Compound & Symmetry & Case & measured & Method & Result \\
\hline
CdFeO$_{2}$ & R$\bar{3}$m & neutral vacant oxygen site, 28-atom cell & - & PBE & mean radial shift ⟨Δr⟩ of the defect's first neighbours (negative if inward) -0.273 angstrom; largest host-atom relaxation distance 0.281 angstrom \\
CdCl2-type NiCl2 & R-3m & sheet, 2 layers & - & PBE+D2 & maximum spin magnetic moment on a single atom 1.470 μB \\
ordered Zr$_{0.75}$Ti$_{0.25}$Li & I4mm & - & - & PW91 & bulk elastic modulus 32 GPa \\
alpha-AlF3 & R-3c & - & a = 4.931, c = 12.446 Å (diffraction) & PBEsol & a-axis lattice constant 4.974 angstrom; cell parameter along the c axis 12.53 angstrom \\